Calculated properties

C14H12O3 (P-1) by r2SCAN+rVV10 shifted to the HSE06 gap → refractive index at long wavelengths 1.79, electronic permittivity 3.19, refractive index at 589 nm 1.84, birefringence at long wavelengths 0.246, birefringence at 589 nm 0.280, Abbe number 20
barium tetraborate (BaB4O7) (Pmn21) by r2SCAN shifted to the HSE06 gap → refractive index at long wavelengths 1.74, electronic permittivity 3.03, refractive index at 589 nm 1.75, birefringence at long wavelengths 0.002, birefringence at 589 nm 0.002, Abbe number 97 [measured: BaB4O7 (P21/c): refractive index 1.594 (powder, at 589 nm, least principal value, grain immersion in white light)]
FeC6N6H4 (P21/c) by r2SCAN+rVV10 shifted to the HSE06 gap → refractive index at long wavelengths 1.71, electronic permittivity 2.94, refractive index at 589 nm 1.74, birefringence at long wavelengths 0.044, birefringence at 589 nm 0.046, Abbe number 36
RbLiAc2S4 (Cmcm) by r2SCAN+rVV10 shifted to the HSE06 gap → refractive index at long wavelengths 2.11, electronic permittivity 4.47, refractive index at 589 nm 2.20, birefringence at long wavelengths 0.035, birefringence at 589 nm 0.043, Abbe number 17
MoTeS (R3m) by r2SCAN+rVV10 shifted to the HSE06 gap → refractive index at long wavelengths 3.80, electronic permittivity 14.5, refractive index at 589 nm 5.08, birefringence at long wavelengths 0.859, birefringence at 589 nm 1.521, onset of direct absorption at 1 per μm 1.84 eV
C10H12S4 (P-1) by r2SCAN+rVV10 shifted to the HSE06 gap → refractive index at long wavelengths 1.94, electronic permittivity 3.76, refractive index at 589 nm 2.03, birefringence at long wavelengths 0.449, birefringence at 589 nm 0.560, onset of direct absorption at 1 per μm 2.61 eV
neodymium tantalate (NdTaO4) (P21/c) by r2SCAN shifted to the HSE06 gap → refractive index at long wavelengths 2.08, electronic permittivity 4.34, refractive index at 589 nm 2.13, birefringence at long wavelengths 0.039, birefringence at 589 nm 0.040, Abbe number 35 [measured: NdTaO4 (M-type fergusonite, I2/a, C2/c): electronic permittivity 4.57 (ceramic, 300 K, infrared reflectivity fit)]
Al19CrO30 (P1) by r2SCAN+U shifted to the HSE06 gap → refractive index at long wavelengths 1.72, electronic permittivity 2.95, refractive index at 589 nm 1.73, birefringence at long wavelengths 0.010, birefringence at 589 nm 0.011, Abbe number 86
BiCuO2 (R-3m) by r2SCAN shifted to the HSE06 gap+SOC → refractive index at long wavelengths 2.40, electronic permittivity 5.74, refractive index at 589 nm 2.57, birefringence at long wavelengths 0.157, birefringence at 589 nm 0.211, onset of direct absorption at 1 per μm 2.63 eV
SrCoRuO5 (C2/c) by r2SCAN+U shifted to the HSE06 gap → refractive index at long wavelengths 2.58, electronic permittivity 6.66, refractive index at 589 nm 2.99, birefringence at long wavelengths 0.123, birefringence at 589 nm 0.235, onset of direct absorption at 1 per μm 2.39 eV
KSn4(PO4)3 (R3c) by r2SCAN shifted to the HSE06 gap → refractive index at long wavelengths 1.82, electronic permittivity 3.30, refractive index at 589 nm 1.87, birefringence at long wavelengths 0.004, birefringence at 589 nm 0.005, Abbe number 23
alpha-PbNi(SeO3)2 by r2SCAN+U shifted to the HSE06 gap → refractive index at long wavelengths 2.06, electronic permittivity 4.23, refractive index at 589 nm 2.11, birefringence at long wavelengths 0.104, birefringence at 589 nm 0.112, Abbe number 29
Rb4Mn3F10 (I4/mmm) by r2SCAN+U shifted to the HSE06 gap → refractive index at long wavelengths 1.49, electronic permittivity 2.22, refractive index at 589 nm 1.50, birefringence at long wavelengths 0.001, birefringence at 589 nm 0.001, Abbe number 79
AgBiCr4O14 (I4) by r2SCAN shifted to the HSE06 gap → refractive index at long wavelengths 2.29, electronic permittivity 5.23, refractive index at 589 nm 2.44, birefringence at long wavelengths 0.013, birefringence at 589 nm 0.002, Abbe number 11
K2Ag(CO3)2 (C2/m) by r2SCAN shifted to the HSE06 gap → refractive index at long wavelengths 2.47, electronic permittivity 6.10, birefringence at long wavelengths 1.949, birefringence at 589 nm 0.244, onset of direct absorption at 1 per μm 1.88 eV, calculated onset above band gap 0.02 eV
Zn2VO4(OH) (Pnma) by r2SCAN shifted to the HSE06 gap → refractive index at long wavelengths 2.00, electronic permittivity 3.99, refractive index at 589 nm 2.05, birefringence at long wavelengths 0.020, birefringence at 589 nm 0.019, Abbe number 27